{"formula": "Zr2CP", "sg": "P4/mmm", "xc": "r2SCAN meta-GGA", "θ_D^el [K]": 589.0}
{"formula": "LiBeSb", "sg": "P63/mmc", "xc": "DFT (PBE)", "θ_D^el [K]": 311.3}
{"formula": "ZnScAlO4", "sg": "Imma", "case": "on the lattice of ZnGaAlO4", "xc": "DFT (PBEsol)", "θ_D^el [K]": 653.9}
{"formula": "HfNbC2", "sg": "P4/mmm", "xc": "r2SCAN meta-GGA", "θ_D^el [K]": 640.9}
{"formula": "ordered In0.5Al0.5N", "sg": "P3m1", "xc": "r2SCAN meta-GGA", "θ_D^el [K]": 548.5}
{"formula": "copper gallium ditelluride", "sg": "I41/amd", "xc": "PET-MAD-S 1.6 (machine-learned potential)", "θ_D^el [K]": 238.4, "experiment": "CuGaTe2 (I-42d): Debye temperature 226.2 K (low-temperature limit, T to 0 K)"}
{"formula": "stannous selenide", "sg": "P42/mmc", "xc": "r2SCAN meta-GGA", "θ_D^el [K]": 122.9, "experiment": "SnSe (orthorhombic Pnma): Debye temperature 206 K (single crystal, calorimetric, heat capacity)"}
{"formula": "ordered In0.75Ga0.25P", "sg": "Pmm2", "xc": "MACE-MPA-0 (machine-learned potential)", "θ_D^el [K]": 301.4}
{"formula": "Cd2GaTaAs4", "sg": "Pmm2", "xc": "r2SCAN meta-GGA", "θ_D^el [K]": 194.0}
{"formula": "α-PbO2-type SnO2", "sg": "Pbcn", "xc": "rigid-ion Morse (force field)", "θ_D^el [K]": 575.9, "experiment": "SnO2 (rutile, P42/mnm): Debye temperature 563 K"}
{"formula": "TiTaRu2", "sg": "P4/mmm", "xc": "DFT (PBEsol)", "θ_D^el [K]": 348.9}
{"formula": "MoCo3", "sg": "Pm-3m", "xc": "DFT (PBEsol)", "θ_D^el [K]": 582.8}
{"formula": "In2GaAs3", "sg": "Imm2", "xc": "PET-MAD-S 1.6 (machine-learned potential)", "θ_D^el [K]": 259.6}
{"formula": "In2AlSb3", "sg": "P3m1", "xc": "r2SCAN meta-GGA", "θ_D^el [K]": 229.7}
{"formula": "YScGaN3", "sg": "P3m1", "xc": "DFT (PBEsol)", "θ_D^el [K]": 547.6}
{"formula": "HgBe3S2Se2", "sg": "P3m1", "xc": "DFT (PBEsol)", "θ_D^el [K]": 351.0}
{"formula": "rhodium aluminide", "sg": "P3m1", "xc": "r2SCAN meta-GGA", "θ_D^el [K]": 414.9}
{"formula": "TiPtAl2", "sg": "Fm-3m", "xc": "r2SCAN meta-GGA", "θ_D^el [K]": 400.3}
{"formula": "InLiO", "sg": "P4/mmm", "xc": "MACE-MPA-0 (machine-learned potential)", "θ_D^el [K]": 329.2}
{"formula": "tetragonal zirconium(IV) oxide", "xc": "DFT (PBEsol)", "remark": "doubtful", "θ_D^el [K]": 528.6}
{"formula": "MnFeNi2", "sg": "Pmmm", "xc": "MACE-MPA-0 (machine-learned potential)", "θ_D^el [K]": 482.1}
{"formula": "hexagonal close-packed elemental magnesium", "xc": "revPBE", "θ_D^el [K]": 395.0, "experiment": "Debye temperature 406 K (calorimetric, low-temperature limit, low-temperature calorimetry)"}
{"formula": "cobalt metal", "sg": "Fm-3m", "xc": "DFT (PBE)", "θ_D^el [K]": 496.6, "experiment": "Debye temperature 410 K (cubic)"}
{"formula": "Rb4HgP2", "sg": "R-3m", "xc": "DFT (PBEsol)", "θ_D^el [K]": 141.5}
{"formula": "CsRbNaScF6", "sg": "P4/nmm", "xc": "rev-vdW-DF2", "θ_D^el [K]": 327.0}
{"formula": "Ga2NP", "sg": "Pmc21", "xc": "DFT (PBE)", "θ_D^el [K]": 486.7}
{"formula": "ordered AlP0.5As0.25Sb0.25", "sg": "Cm", "xc": "PET-OMAD-S (machine-learned potential)", "θ_D^el [K]": 384.1}
{"formula": "CSi5", "sg": "P3m1", "xc": "DFT (PBEsol)", "θ_D^el [K]": 614.0}
{"formula": "ordered AgCl0.5I0.5", "sg": "R-3m", "xc": "GFN1-xTB (tight binding)", "θ_D^el [K]": 161.5}
{"formula": "Mg3PtSe2Te2", "sg": "Pmmm", "xc": "DFT (PBEsol)", "θ_D^el [K]": 264.6}
{"formula": "gallium monophosphide", "sg": "R-3m", "xc": "DFT (PBEsol)", "θ_D^el [K]": 431.5, "experiment": "GaP (zincblende, F-43m): Debye temperature 460 K (0 K)"}
{"formula": "aluminum orthoniobate", "sg": "I41/a", "xc": "DFT (PBE)", "θ_D^el [K]": 522.5, "hole effective mass (harmonic mean over directions) [mₑ]": 1.046}